Compound	Symmetry	Case	Method	Remark	K_0 [GPa]	measured
MgPd6Au	P4/mmm, tetragonal	-	EAM (force field)	-	151	-
Ti2Ru4RhAl3	P4mm, tetragonal	-	PET-OMat-S (machine-learned potential)	-	197	-
Pt	Fm-3m, cubic	-	DFT (PBE)	-	245	bulk modulus 279 GPa
α-cristobalite SiO2	P41212	-	rigid-ion Morse (force field)	-	17	bulk modulus 16.4 GPa (single crystal, Brillouin scattering)
Pb2HfTiO6	P4mm	-	SevenNet-0 (machine-learned potential)	-	100	-
ordered Ge0.75Si0.25	P-4m2, tetragonal	-	DFT (PBE)	-	66	-
AlBNP	P3m1, trigonal	-	DFT (PBEsol)	-	171	-
Zn8S4Te3Se	P3m1	-	PET-OMat-S (machine-learned potential)	-	54	-
Li2Ba2Cd3Sn3	Cm, monoclinic	-	PET-OMAD-S (machine-learned potential)	-	34	-
Rb2MgF4	I4/mmm, tetragonal	in the unit cell of K2MgF4	PET-MAD-S 1.6 (machine-learned potential)	-	79	-
PbHgSeTe	P3m1, trigonal	-	PET-OMat-S (machine-learned potential)	-	30	-
AuGaGeSe4	I-4	-	PET-OMat-S+D3(BJ) (machine-learned potential)	-	41	-
δ-HAlO2	Pmn21, orthorhombic	-	MACE-MPA-0+D3(BJ) (machine-learned potential)	-	148	bulk modulus 152 GPa (powder, static compression)
TiMoN2	P-3m1	-	DFT (PBEsol)	-	335	-
rock-salt SrTe	-	-	DFT-LDA	-	39	bulk modulus 39.5 GPa (powder)
LiAg3Cl4	C2/m	-	GFN1-xTB (tight binding)	doubtful: it relaxed to a cell whose proportions differ from the given one's by over 8%	50	-
RbCl	P63/mmc, hexagonal	-	DFT (PBEsol)	-	13	RbCl (rock salt, Fm-3m): bulk modulus 16.21 GPa (single crystal, 295 K, adiabatic, ultrasonic pulse)
Ge7C	P3m1, trigonal	-	PET-MAD-S 1.6 (machine-learned potential)	-	77	-
Ta3Ni4	R-3, rhombohedral	-	PET-OMat-S (machine-learned potential)	-	210	-
PbSi5N8	Pm, monoclinic	-	PET-OMat-S (machine-learned potential)	-	149	-
Ru2IrNi	P3m1, trigonal	-	PET-OMat-S (machine-learned potential)	-	272	-
Zr2Ta3N5	I4/mmm, tetragonal	-	PET-OMat-S (machine-learned potential)	-	269	-
InGaPBi	P3m1, trigonal	-	MACE-MPA-0 (machine-learned potential)	-	41	-
Cu	Fm-3m, cubic	-	DFT-LDA	-	201	bulk modulus 137 GPa